[r²SCAN+rVV10] Fr2CsScBr6 (space group No. 225): formation enthalpy = -2.0 eV per atom
[r2SCAN] SrNiGe (space group No. 62): volume = 23 Å^3/atom [measured: volume = 22.71 Å³/atom (293 K, diffraction)]
[r2SCAN] BaMnZnP2 (space group P4/nmm): theoretical density = 4.98 g/cm³, formation energy ΔEcp relative to the most competing phases = 14 meV atom⁻¹, atomization energy per atom = 3.64 eV per atom
[HSE06] RbZnP (space group No. 194): volume = 27 Å^3/atom